TASK predicts that Lu3AlO6 (space group R-3, #148) has a calculated offset of the lowest direct gap above the band gap from the TASK meta-GGA of 0.13 eV.
When MnFe4Si3 (alloy, P63/mcm) is measured, the saturation moment per atom is 0.9523 μB (20 K, vibrating-sample magnetometry). DFT (r2SCAN) predicts that MnFe4Si3 (space group Amm2, #38) has a largest atom-resolved magnetic moment of 3.23 μB, a magnetization of 1.36 T, a magnitude of the spin polarization at the Fermi level of 37 % and an energy by which FM order is favored over the best competing order of 8 meV per magnetic atom.
DFT (r2SCAN) predicts that a (110)-oriented surface of ordered In0.25Ga1.75O3 (space group P-1, #2) has an ionization potential (IP) of 7.13 eV.
QSGW with the vertex gives Sr2HfO4 (space group P42/ncm, #138) a bandgap E_g (QSGW + vertex) of 7.42 eV and a smallest direct gap in vertex-corrected quasiparticle self-consistent GW of 7.47 eV.
DFT (r2SCAN) gives Th2Ni5B4 (space group C2/m) a ΔH_f of -0.53 eV per atom.
r2SCAN+U predicts that Li4Ti7O16 (space group Pnnm, #58) has a compression modulus of 95 GPa.
DFT (r2SCAN) predicts that TaNi7 (space group P-6m2, #187) has a compression modulus of 228 GPa.
DFT (r2SCAN) predicts that RbCaAs (space group P4/nmm, #129) has a shear modulus of 12 GPa and a Young modulus of 30 GPa.
DFT (LDA) gives a (10-17)-oriented surface of UZrC2 (space group R-3m, #166) a surface energy γ of 2.39 J m⁻².
DFT (r2SCAN) predicts that pyrochlore La2Hf2O7 (space group Fd-3m, #227) has a volume per atom of 14.2 Å³/atom.
DFT (r2SCAN) predicts that PaZnGe2 (space group P4/mmm, #123) has a volume per atom of 19.2 Å³/atom.
r2SCAN+rVV10 gives MgPt7Si2 (space group I4/mmm) a density of 15.76 g cm⁻³, an energy relative to competing phases of -20 meV/atom, an E_coh of 6.14 eV per atom and a density of states at the Fermi energy of 0.44 per eV per atom.
r2SCAN+rVV10 gives a (100)-oriented surface of Bi3AsS3 (space group P21/m, #11) a surface energy γ of 0.37 J m⁻².
DFT (r2SCAN) predicts that Ti3NbAl2 (space group P-3m1, #164) has a ΔH_f of -0.36 eV per atom.
Measurements on In2O3 (R-3c) find a volume of 12.61 Å³/atom (diffraction). r2SCAN+rVV10 gives In2O3 (space group Pnma, #62) a volume per atom of 11.6 Å³/atom.
the study of adsorption in HSE06+D4 (starting from r2SCAN's structures) gives a (001)-oriented surface of ordered Hf2.5Zr0.5Os2 (space group P4/mmm, #123) (remark: on one of two sides that nearly tie) a ΔE_ads of H (HSE06-D4) of -1.16 eV.
r2SCAN+rVV10 gives a (11-1)-oriented surface of Sr2(O2)F2 (space group C2/m, #12) a surface energy γ of 0.59 J m⁻².
rev-vdW-DF2 predicts that NaTbSe2 (space group I41/amd, #141) has a density of 5.64 g cm⁻³ and an energy relative to competing phases of 32 meV/atom.
r2SCAN+U gives TiV3O9 (space group P21/c) a shear modulus of 44 GPa and a Young modulus of 107 GPa.
DFT (r2SCAN) gives the (311) surface of Ca6TiO8 (space group Fm-3m) a surface energy γ of 1.38 J m⁻².
DFT (r2SCAN) predicts that Pt4Ge (space group Cmmm, #65) has a compression modulus of 221 GPa.
hybrid DFT (HSE06) predicts that K2S (space group P63/mmc, #194) has a calculated energy band gap of 3.24 eV.
r2SCAN+rVV10 predicts that V_Se⁰ in ordered Hg0.5Cd0.5Se0.5S0.5 (space group R3m, #160) has a change in total supercell magnetisation on introducing a vacancy of 0.00 μB.
DFT (r2SCAN) predicts that BaCaTi2O6 (space group Amm2) has a density of 4.82 g cm⁻³, an energy relative to competing phases of 31 meV/atom and an E_coh of 6.45 eV per atom.